Simulation summary

According to r2SCAN meta-GGA, RbPbIF2 (Cmcm) has an energy separation ΔE to the next valence band of 0.00 eV.
According to r2SCAN+rVV10, C12H6Br4 (C2/c, #15) has a mean atomic volume of 14.1 Å³/atom. Measurements on it find a volume of 14.44 Å³/atom (110 K, diffraction).
At the r2SCAN+rVV10 level, Na5EuTaAs4 (Cc, #9) shows an average Bader volume per Na atom of 10.8 Å3, an average Bader volume per Eu atom of 22.1 Å3, an average Bader volume per Ta atom of 17.6 Å3 and an average Bader volume per As atom of 47.4 Å3.
According to r2SCAN meta-GGA, Mg6Pb2Ge (Immm, #71) has a heat of formation of -0.22 eV/atom.